Calculated properties

The (0001) surface of In2S3 (R-3c) (6.0 Å film) was studied in PBEsol, where its electron affinity equals 4.65 eV. The (11-20) surface of TiNbC (P3m1) (6.1 Å film) was studied in PET-MAD-S 1.6 (machine-learned potential), where its surface energy equals 3.23 J/m². A neutral Te vacancy (VTe) (site 3 of 4) in SeTe₂Zn₃ (P3m1, #156) (36-atom cell, from the pure elements) was studied in LDA (remark: doubtful: it includes the strain energy of another functional's geometry), where its defect formation energy equals 3.69 eV. Within vdW-DF-cx, K2Bi3Pb (R-3m) (remark: doubtful: the k-mesh, or the interpolation on it, may be too coarse) is found to have a density of states within about 0.4 eV of the Fermi level of 0.379 states/eV per atom. A Sc dopant on a Mo site (ScMo) in a sheet of MoS₃SeW (25% Sc) was studied in r2SCAN (remark: doubtful: the moment doesn't fit the electron count, so bands are partly filled on this k-mesh), where its computed widest gap near the Fermi level equals 0.795 eV and its computed gap between filled and empty levels equals 0.000 eV. The (110) facet of zinc blende Si₀.₅Ge₀.₅ (F-43m, #216) (4.0 Å film, hydrogen-capped) was studied in HSE06@PBE, where its electron affinity equals 2.58 eV. CdHgSTe (P3m1, #156) was studied in PBE (remark: doubtful: it includes the strain energy of another functional's geometry), where its energy of formation equals -0.30 eV per atom. Within MACE-MPA-0 (machine-learned potential), a neutral W-on-S antisite (next to 3 Mo) in WMoS4 (P-6m2) (24-atom cell, from the pure elements) (remark: doubtful: it includes the strain energy of another functional's geometry) is found to have a defect formation energy of 5.30 eV. B1 scandium(III) nitride was studied in SevenNet-0 (machine-learned potential), where its volume equals 11.5 Å³ per atom. In experiments on it, the volume is 11.39 Å³/atom (diffraction). ordered In₀.₅Al₀.₅P (P-4m2, #115) (under -1% of biaxial strain in the (001) plane) was studied in PBEsol, where its lattice constant a equals 3.970 Å and its lattice constant c equals 11.44 Å. Within PBEsol, the (111) surface of Rh (Fm-3m) (4.4 Å film) is found to have a density of states at the Fermi level of 1.721 states/eV per atom. C₃HfNbTa (Imm2, #44) was studied in PET-OMAD-S (machine-learned potential), where its volume equals 11.3 Å³ per atom. A Sr dopant on a K site (SrK) (site 4 of 4) in BrCl₅K₆ (P2/m, #10) (1 in 12) was studied in PBEsol, where its computed widest gap near the Fermi level equals 4.254 eV and its computed gap between filled and empty levels equals 0.000 eV. Within HSE06@PBE, corundum-type diindium trioxide is found to have a computed band gap of 2.40 eV. In experiments on it, the optical gap is 3.7 eV (corundum (α)). Cd3SeTe2 (I-4m2) was studied in bond-order (force field), where its volume equals 31.7 Å³ per atom. Within r2SCAN, CuSbSr (P6₃/mmc, #194) is found to have a lattice constant a of 4.513 Å and a lattice constant c of 8.898 Å. Experiment gives CuSbSr (P63/mmc) a = 4.527, c = 8.752 Å (powder, X-ray diffraction).